Simulation summary

We ran LDA on ZrSnPtS6 (space group Cm) and found that its calculated largest energy gap near the Fermi level is 1.063 eV and its calculated E_gap (HOMO-LUMO) is 1.063 eV.

We ran HSE06 on Hg substituting for Cd (site 3 of 3) in Cd4STe3 (space group Pmn21) (1 in 16) and found that its calculated largest energy gap near the Fermi level is 1.461 eV and its calculated E_gap (HOMO-LUMO) is 1.461 eV.

We ran HSE06 on a substitutional Br impurity at the O site (Br_O) (site 3 of 3) in Ba2LaRuO6 (space group P-1, no. 2) (substituted fraction x = 1/18) (remark: not the ground state; doubtful) and found that its calculated largest energy gap near the Fermi level is 1.330 eV.

We ran EV93 on Li substituting for Be (site 1 of 2) in BeAs2 (space group C2/c) (12.5% Li) and found that its calculated largest energy gap near the Fermi level is 0.414 eV and its calculated E_gap (HOMO-LUMO) is 0.000 eV.

When BaAl4Se7 (space group Pc, no. 7) is calculated with DD-r²SCANH, the calculated largest energy gap near the Fermi level is 4.054 eV and the calculated E_gap (HOMO-LUMO) is 4.054 eV.

We ran HSE06@PBE on a substitutional Bi impurity at the Ca site (Bi_Ca) (next to 5 Br and 1 Cl) in ordered CaBr1.5Cl0.5 (space group Pm, no. 6) (substituted fraction x = 1/8) and found that its calculated largest energy gap near the Fermi level is 2.458 eV, its calculated E_gap (HOMO-LUMO) is 1.677 eV, its net spin magnetization integrated over the cell is 1 μB and its highest spin moment of any atom is 0.315 μB.

We ran rev-vdW-DF2 on a substitutional Na impurity at the Ca site (Na_Ca) in cubic monocalcium silicate perovskite (space group Pm-3m, no. 221) (substituted fraction x = 1/8) and found that its calculated largest energy gap near the Fermi level is 3.915 eV and its calculated E_gap (HOMO-LUMO) is 0.000 eV.

We ran DD-r²SCANH on a neutral O vacancy (next to 3 Sc and 1 Zn) in Sc4CdZnO8 (space group F-43m) (28-atom cell) and found that its calculated largest energy gap near the Fermi level is 3.878 eV and its calculated E_gap (HOMO-LUMO) is 3.878 eV.

We ran HSE06 on Zn substituting for Ga (site 3 of 6) in Ga6P5Sb (space group P3m1) (1 in 18) and found that its calculated largest energy gap near the Fermi level is 0.626 eV and its calculated E_gap (HOMO-LUMO) is 0.000 eV.

When LaHCl2 (space group R3m, no. 160) is calculated with N12, the calculated largest energy gap near the Fermi level is 3.181 eV and the calculated E_gap (HOMO-LUMO) is 3.181 eV.

When undoped LiO (P63/mmc) is measured, the optical gap is 3.0 eV (powder, 295 K, UV/Vis diffuse reflectance). When a substitutional Zr impurity at the Li site (Zr_Li) (site 2 of 2) in hexagonal dilithium peroxide (space group P63/mmc, no. 194) (substituted fraction x = 1/16) is calculated with PBEsol, the calculated largest energy gap near the Fermi level is 2.766 eV and the calculated E_gap (HOMO-LUMO) is 0.000 eV.

When As substituting for S (site 4 of 4) in Hf2SnS4Se2 (space group P3m1) (1 in 16) is calculated with MGGAC, the calculated largest energy gap near the Fermi level is 0.594 eV and the calculated E_gap (HOMO-LUMO) is 0.000 eV.

When a substitutional Bi impurity at the Cd site (Bi_Cd) (site 1 of 3) in Cd2ZnTe3 (space group C2, no. 5) (8.33% Bi substitution) is calculated with HSE06, the calculated largest energy gap near the Fermi level is 1.373 eV and the calculated E_gap (HOMO-LUMO) is 0.000 eV.

When a substitutional Se impurity at the S site (Se_S) (site 3 of 4) in RbSbS2 (space group P-1, no. 2) (substituted fraction x = 1/16) is calculated with HSE06, the calculated largest energy gap near the Fermi level is 2.744 eV and the calculated E_gap (HOMO-LUMO) is 2.744 eV.

We ran DD-PBE0 on a substitutional S impurity at the Br site (S_Br) (site 2 of 5) in CsHf2Br9 (space group P2/c, no. 13) (substituted fraction x = 1/36) and found that its calculated largest energy gap near the Fermi level is 3.575 eV, its calculated E_gap (HOMO-LUMO) is 3.575 eV, its net spin magnetization integrated over the cell is 1 μB and its highest spin moment of any atom is 0.517 μB.

When a substitutional F impurity at the O site (F_O) (site 2 of 10) in ordered Ta0.5Nb1.5O5 (space group P1, no. 1) (substituted fraction x = 1/20) is calculated with r²SCAN+D3(BJ), the calculated largest energy gap near the Fermi level is 2.326 eV and the calculated E_gap (HOMO-LUMO) is 0.000 eV.